DFT results

With r²SCAN, we obtain for K₃YF₆ (space group P2₁/c) a net magnetic moment μ of 0.0 μB/atom.
Calculations on Ti₃Fe₃N (space group Fd3̄m) with GGA-PBEsol (remark: the magnetic order is undecided) yield a net magnetic moment μ of 0.2 μB/atom.
With r²SCAN, we obtain for Sr3GdMn2O8 (space group Amm2) (remark: the magnetic order is undecided) a maximum local moment m_max of 6.87 μ_B, a saturation magnetization of 0.00 T, a magnitude of the spin polarization at the Fermi level of 100 % and an energetic preference for ferromagnetism over the lowest-lying alternative ordering of 0.0 meV per magnetic atom.
Calculations on AlOF (space group P-3) with GGA-PBE yield a heat of formation of -3.2 eV/atom.
Calculations on ordered Mg₀.₇₅Zn₀.₂₅S (space group P4̄3m) with HSE06 yield a heat of formation of -1.4 eV/atom.
Calculations on Bi2HgF8 (space group R-3m) with HSE06 yield a calculated E_gap of 4.9 eV.
With r²SCAN, we obtain for PbB₂O₃F₂ (space group P31m) an average volume per atom of 10 Å³/atom.
Calculations on LiTiVO₄ (space group Pmc2₁) with r²SCAN yield an average volume per atom of 10 Å³/atom.
Calculations on MoS2Cl3 (space group P-1) with r2SCAN+U+rVV10 yield a calculated density of 3.25 g cm⁻³ and a formation energy with respect to competing phases of 225 meV per atom.
When Mg2SiO4 (forsterite, Pnma) is measured, the density is 3.22 g/cm³ (specific gravity). With r²SCAN, we obtain for Mg₂SiO₄ (space group I4̄2d) a calculated density of 3.02 g cm⁻³, a formation energy with respect to competing phases of 59 meV per atom and a cohesive energy of 5.80 eV/atom.
Calculations on ThPt₅Ga (space group R3̄m) with r²SCAN yield a heat of formation of -0.8 eV/atom.
With r²SCAN, we obtain for CaMgSn₃S₈ (space group R3m) a net magnetic moment μ of 0.0 μB/atom.
Measurements on Cd(OH)2 (P-3m1) find a formation enthalpy of -560.7 kJ/mol (298.15 K, precipitated). With r2SCAN+rVV10, we obtain for Cd(OH)₂ (space group Cmc2₁) a heat of formation of -1.2 eV/atom.
Calculations on chalcopyrite ZnSiN₂ with GGA-PBE yield a bulk modulus of 196 GPa.
Calculations on RbNa₂Au₃Te₃ (space group R3̄c) with r²SCAN yield a heat of formation of -0.6 eV/atom.
Calculations on BaRhBi (space group P213) with r2SCAN+rVV10 yield a bulk modulus of 54 GPa.
Calculations on BaSmIr (space group P4̄2₁m) with r²SCAN (remark: 4f levels left out) yield a calculated E_gap of 0.0 eV.
Calculations on TaBO (space group P3̄m1) with r2SCAN+rVV10 yield a net magnetic moment μ of 0.0 μB/atom.
With r2SCAN+U, we obtain for Mn₂GeO₄ (space group I4̄2m) an average volume per atom of 14 Å³/atom.
Calculations on Nowotny–Juza LiZnN with G0W0 from r2SCAN, before the exciton yield a calculated G0W0 band gap without excitonic effects of 1.98 eV.
With r²SCAN, we obtain for Cs₂RhTlH₆ (space group Fm3̄m) a calculated density of 5.71 g cm⁻³, a formation energy with respect to competing phases of 53 meV per atom and a cohesive energy of 2.54 eV/atom.
Calculations on ZnVO3 (space group Cmcm) with GGA-PBEsol yield an average volume per atom of 14 Å³/atom.
With r²SCAN, we obtain for V2CrH6 (space group Immm) a maximum local moment m_max of 2.55 μ_B, a saturation magnetization of 0.00 T and a magnitude of the spin polarization at the Fermi level of 0.0 %.
With HSE06, we obtain for Na₂ThF₆ (space group P321) a heat of formation of -3.7 eV/atom.
With PBE0, we obtain for KBrF₄ (space group I4/mcm) a calculated E_g^dir of 6.09 eV, a calculated density of 2.94 g cm⁻³ and a formation energy with respect to competing phases of -75 meV per atom.
Calculations on Li₂AuBi (space group Cmcm) with r²SCAN yield a shear modulus of 16 GPa and a Young's modulus (Y) of 41 GPa.
Calculations on ordered K₀.₅Na₀.₅InPo₂ (space group P4/mcc) with r2SCAN+rVV10 yield a shear modulus of 11 GPa and a Young's modulus (Y) of 29 GPa.
With PBE+D3, we obtain for N₂S₃Cl₂ (space group P2₁) a calculated E_g^dir of 1.08 eV.
With r²SCAN, we obtain for NbCo4Pt3 (space group P-4m2) a net magnetic moment μ of 0.8 μB/atom.
Calculations on Li₄SbO₅ (space group P1̄) with a learned potential, on a structure that the potential relaxed and DFT didn't yield an equilibrium volume V_0 from ML force field relaxation only (no DFT relaxation) of 9.42 Å³/atom, an E_f (MLIP energy and geometry, not DFT-relaxed) of -1.977 eV/atom and a machine-learned force field energy above the hull of competing phases (MLFF-optimised geometry, not optimised by DFT) of 54 meV per atom.
Calculations on Ag₅Zn₂Fe₃O₁₀ (space group C2) with r²SCAN yield a heat of formation of -1.0 eV/atom.
In experiments on Eu2GeS4 (P21/m), the volume is 24.56 Å³/atom (diffraction). Calculations on Eu2GeS4 (space group Ama2) with GGA-PBE yield an average volume per atom of 25 Å³/atom.